Computed values

| formula | space group | case | functional | remark | result | measured |
|---|---|---|---|---|---|---|
| ordered Sn$_{0.2}$Si$_{0.3}$Ge$_{0.5}$ | R3m, No. 160 | -0.75% uniaxial strain along [0001] | HSE06 hybrid DFT | doubtful: the step to a band edge, which was taken from another method's bands, may not hold here | calculated bandgap energy 0.00 eV | - |
| Ga$_{7}$P$_{4}$As$_{3}$ | Cm, No. 8 | - | DFT (PBEsol) | - | m$_{h}$* (harmonic average over directions) 0.154 m_e | - |
| Na2CaCrF7 | Ima2 | - | PBE+U | - | formation enthalpy -3.36 eV/atom | - |
| NaCuCdTe$_{2}$ | P$\bar{4}$m2, No. 115 | - | PBE+D3(BJ)+SOC | doubtful: it includes the strain energy of another functional's geometry | formation enthalpy -0.23 eV/atom | - |
| TiN | P6$_{3}$/mmc, No. 194 | on the lattice of HfN | DFT (PBE) | - | average nearest-neighbor distance 2.278 Å; average distance from the Ti site to its 6 nearest neighbors 2.278 Å | - |
| Ga$_{4}$TeSe$_{2}$S | P3m1, No. 156 | - | HSEsol | - | calculated smallest direct gap 1.292 eV | - |
| PdPtGeSi | Pm | on the lattice of PdNiGeSi | DFT (PBE) | - | density of states within about 0.2 eV of the Fermi energy 0.258 states/eV per atom | - |
| RuNi2Si | Fm-3m | on the lattice of RuNi2Ge | DFT (PBEsol) | - | density of states within about 0.2 eV of the Fermi energy 1.352 states/eV per atom; mean magnitude of the group velocity on the Fermi surface 1.627 10⁵ m/s; largest single-site spin moment (m$_{max}$) 0.000 μB | - |
| RuCo | R$\bar{3}$m, No. 166 | - | vdW-DF2 | not the ground state; doubtful: it includes the strain energy of another functional's geometry | formation enthalpy 0.27 eV/atom | - |
| GaAl2BAs4 | Cm | +1.6% uniaxial strain along [100] | r2SCAN meta-GGA | - | m$_{h}$* (harmonic average over directions) 0.224 m_e; strain energy per atom 2.190 meV per atom; σ (uniaxial, tension positive) 2.142 GPa | - |
| ordered RuGe$_{0.25}$Si$_{0.75}$ | R3, No. 146 | +3.6% biaxial strain in the (11-20) plane | r2SCAN meta-GGA | without LO-TO splitting | highest optical phonon frequency at Γ 432 1/cm | - |
| β-brass (CuZn) | - | - | DFT (PBEsol) | doubtful | bulk modulus 137 GPa | bulk modulus = 116 GPa |
| SbZn$_{3}$ | Pm$\bar{3}$m, No. 221 | - | DFT (PBEsol) | - | atomic volume 17.9 A^3/atom | - |
| InGa$_{2}$N$_{3}$ | I$\bar{4}$m2, No. 119 | -2% uniaxial strain along [001] | GFN1-xTB (tight binding) | without LO-TO splitting | highest optical phonon frequency at Γ 473 1/cm | - |
| YAl5N6 | P2/m | - | HSE06 hybrid DFT | - | calculated smallest direct gap 3.137 eV | - |
| SrSnO3 | Imma | - | AM05 | - | CBM effective mass 0.35 m_e | - |
| MoCo$_{2}$ | Fd$\bar{3}$m, No. 227 | +2.4% biaxial strain in the (001) plane | DFT (PBE) | - | magnetization M 0.60 Bohr magnetons per atom | - |
| EuAl2Si2 | P-3m1 | +0.5% uniaxial strain along [0001] | DFT (PBE) | - | atomic volume 21.4 A^3/atom | unstrained EuAl2Si2 (P-3m1): volume = 21.98 Å³/atom (293 K, diffraction) |
| ordered Al$_{0.5}$Ga$_{0.5}$P | F$\bar{4}$3m, No. 216 | - | GFN1-xTB (tight binding) | - | atomic volume 21.9 A^3/atom | - |
| ScAl$_{3}$O$_{6}$ | R3, No. 146 | - | MACE-MPA-0 (machine-learned potential) | - | elastic constant C$_{44}$ 106.0 GPa; Poisson's ratio (Voigt–Reuss–Hill average) 0.268; v$_{L}$ (polycrystal) 9.528 km/s; polycrystalline transverse sound velocity 5.368 km/s; θ$_{D}$ from the mean sound velocity 841.2 K | - |
| ordered InP$_{0.75}$As$_{0.25}$ | P3m1, No. 156 | - | DFT (PBEsol) | - | formation enthalpy -0.19 eV/atom | - |
| TiVSi$_{4}$ | F222, No. 22 | -1% biaxial strain in the (100) plane | r2SCAN meta-GGA | - | atomic volume 13.0 A^3/atom | - |
| Cd$_{3}$In$_{2}$GeO$_{8}$ | Cm, No. 8 | +2.25% biaxial strain in the (001) plane, other dimensions held | SevenNet-0 (machine-learned potential) | - | strain energy per atom 11.52 meV per atom; avg. in-plane stress (+ = tension) 5.485 GPa | - |
| ordered InP$_{0.25}$As$_{0.75}$ | Pmm2, No. 25 | -1.2% biaxial strain in the (001) plane | PET-MAD-S 1.6 (machine-learned potential) | - | strain energy per atom 1.747 meV per atom; avg. in-plane stress (+ = tension) -0.851 GPa | - |